PBEsol gives Ba2NbTiO6 [#123] ([100], [001] shear strain component = +4.5%) (remark: without LO-TO splitting) a highest-frequency Γ mode without LO–TO splitting of 670 cm-1.
PET-OMAD-S (machine-learned potential) predicts that ordered Ge0.25Si0.75 [#115] (remark: without LO-TO splitting) has a highest-frequency Γ mode without LO–TO splitting of 483 cm-1. In experiments on Ge0.25Si0.75 (diamond-type random alloy, Fd-3m), the highest zone-centre phonon is 502 cm⁻¹ (film, 300 K, Raman scattering).
r2SCAN gives FeB2 (iron diboride) [#62] ((010) biaxial strain, ε = -2%) (remark: without LO-TO splitting) a highest-frequency Γ mode without LO–TO splitting of 950 cm-1.
PBE gives MoSiC2 [#115] (remark: without LO-TO splitting) a highest-frequency Γ mode without LO–TO splitting of 701 cm-1.
LDA predicts that GaAlN2 [R3m] (+3% biaxial strain in the (0001) plane, other dimensions held) (remark: without LO-TO splitting) has a highest-frequency Γ mode without LO–TO splitting of 688 cm-1.
PET-OMAD-S+D3(BJ) (machine-learned potential) predicts that ordered Ge0.5Sn2.5N4 [#6] (remark: without LO-TO splitting) has a highest-frequency Γ mode without LO–TO splitting of 822 cm-1.
MACE-MPA-0+D3(BJ) (machine-learned potential) predicts that NaNbSe3 [#161] (remark: without LO-TO splitting) has a highest-frequency Γ mode without LO–TO splitting of 255 cm-1.
PET-OMat-S (machine-learned potential) predicts that Mg2ScVO6 [#9] (remark: without LO-TO splitting) has a highest-frequency Γ mode without LO–TO splitting of 818 cm-1.